Calculated properties

Rb2AgInCl6 double perovskite [Fm-3m], on the lattice of Cs2AgInCl6
functional: HSE06@PBE
computed smallest direct gap: 2.258 eV

alpha-NaS, -2% biaxial strain in the (0001) plane
functional: HSE06@PBE
computed smallest direct gap: 2.683 eV

PbZnS2 [P3m1, no. 156]
functional: LDA
computed smallest direct gap: 1.254 eV

PbSnSTe [R3m, no. 160], -1% biaxial strain in the (0001) plane
functional: rSCAN
remark: doubtful: the gap is so narrow that the bands may be crossed or inverted
computed smallest direct gap: 0.244 eV

BaZrP2O8 [P-3m1]
functional: HSE06@PBE
computed smallest direct gap: 6.144 eV

BaSrF4 [P4/mmm], +2% biaxial strain in the (100) plane
functional: PBE
computed smallest direct gap: 6.480 eV

MgZnGe2O6 [R3, no. 146], -1.6% uniaxial strain along [11-20]
functional: PBEsol
computed smallest direct gap: 3.060 eV

monoclinic Ga2Se3
functional: HSE06@PBE
computed smallest direct gap: 1.812 eV
experiment: band gap = 1.98 eV (β, 300 K, electrical)

2H-SnS2 [P-3m1, no. 164]
functional: PBEsol+D3(BJ)
computed smallest direct gap: 1.206 eV
experiment: smallest direct gap = 2.88 eV (CdI2 type, single crystal, forbidden direct transitions, optical absorption)

ThTe2 [Pnma, no. 62]
functional: HSE06
computed smallest direct gap: 0.612 eV

Ga3AlN4 [P-43m, no. 215], +0.5% uniaxial strain along [111]
functional: HSE06@PBE
computed smallest direct gap: 3.361 eV
experiment: Ga3AlN4 (alloy, P63mc): band gap = 3.95 eV (film, 106 nm, 300 K, spectroscopic ellipsometry)

TiCl2Br2 [Cmmm, no. 65]
functional: PBEsol
computed smallest direct gap: 0.441 eV